formula; space group; system; measured; method; volume [Å³ per atom]
Li2TaNbO6; R3; +1.6% biaxial strain in the (0001) plane; -; DFT (r2SCAN); 10.8
monoclinic IrPtGeSi; Pm; -; -; DFT (PBE); 15.7
tetragonal Ge3C; P-4m2; uniaxial strain ∥ [100]: -2%; -; DFT (PBE); 17.4
rhombohedral SnGeSeTe; R3m; -; -; DFT (LDA); 26.6
trigonal Ta2MoN3; P3; -; -; DFT (PBEsol); 11.0
Pt2GeSi; Pmc21; -1.6% uniaxial strain along [100]; -; PET-MAD-S 1.6 (machine-learned potential); 15.7
LiPtO6Cl; P312; -; -; DFT (PBE); 11.0
monoclinic In4GaAlAs6; Cm; -; -; DFT (LDA); 26.0
orthorhombic TaNbS5; Amm2; under 6 GPa pressure; -; optB88-vdW; 23.1
tetragonal Ru2IrCuAl2; P4/mmm; -; -; DFT (PBE); 13.4
rhombohedral La2PbSnO6; R-3; (0001) biaxial strain, ε = -1%; -; DFT (PBEsol); 15.7
CoPtNi6Si4; Pm; +1.6% uniaxial strain along [010]; -; MACE-MPA-0 (machine-learned potential); 11.5
tetragonal HZO; P-4m2; (001) biaxial strain, ε = -0.75%; -; DFT (PBE); 11.2
SrHCl; P63/mmc; -; SrHCl (P4/nmm): volume 19.50 Å³/atom (diffraction); RPBE; 21.9
AuAlSb4O12; P2/m; -0.8% biaxial strain in the (010) plane; -; DFT (PBE); 12.3
tetragonal vanadium pentoxide; I4/mmm; -; V2O5 (Pmmn): volume 12.91 Å³/atom (diffraction); MACE-MPA-0 (machine-learned potential); 16.0